Compound  Space group  System  Method  Remark  Enthalpy of formation [eV atom⁻¹]  expt.
trigonal Y<sub>3</sub>Sc<sub>2</sub>AlN<sub>6</sub>  P3m1, No. 156  -  MACE-MPA-0 (machine-learned potential)  -  -1.62  -
orthorhombic GeS  -  -  r2SCAN  doubtful: it includes the strain energy of another functional's geometry  -0.27  formation enthalpy = -69 kJ/mol (298 K)
tetragonal La<sub>6</sub>In<sub>8</sub>ICl  I4/m, No. 87  -  MACE-MPA-0 (machine-learned potential)  -  -0.81  -
Ge3SnSi2N8  Pm  -  PBE  doubtful: it includes the strain energy of another functional's geometry  -0.20  -
monoclinic Mg<sub>2</sub>Ti<sub>3</sub>O<sub>8</sub>  C2/m, No. 12  -  PBE  -  -2.91  -
Au3Y3SeS5  R3  -  PBE  -  -1.09  -
monoclinic Bi<sub>2</sub>As<sub>2</sub>SeTe<sub>5</sub>  P2/m, No. 10  -  PBE+D3(BJ)  -  -0.10  -
SnSeO4  Pnma  -  BLYP  doubtful: it includes the strain energy of another functional's geometry  -0.47  -
ScYGeSiO7  P1  -  r2SCAN  -  -3.14  -
ScInN2  P2/m  -  r2SCAN  -  -1.05  -
orthorhombic ZrPbPBr  Pmn2<sub>1</sub>, No. 31  2D slab, 1 layer  PBE+D3(BJ)  -  -0.72  -
orthorhombic Ru<sub>3</sub>Pt  Imm2, No. 44  -  PBE  doubtful: it includes the strain energy of another functional's geometry  0.07  -
tetragonal TlBiF<sub>4</sub>  P-42<sub>1</sub>m, No. 113  -  PBEsol  doubtful: it includes the strain energy of another functional's geometry  -2.13  -
cubic ZrTa<sub>3</sub>C<sub>4</sub>  Pm-3m, No. 221  -  LAK  doubtful: it includes the strain energy of another functional's geometry  -0.75  -
rhombohedral BiI3  R-3  -  LDA  -  -0.82  formation enthalpy = -150.6 kJ/mol (298.15 K, quoted from Cubicciotti)
trigonal Cd<sub>2</sub>ZnTe<sub>3</sub>  P3m1, No. 156  -  MACE-MPA-0 (machine-learned potential)  -  -0.48  -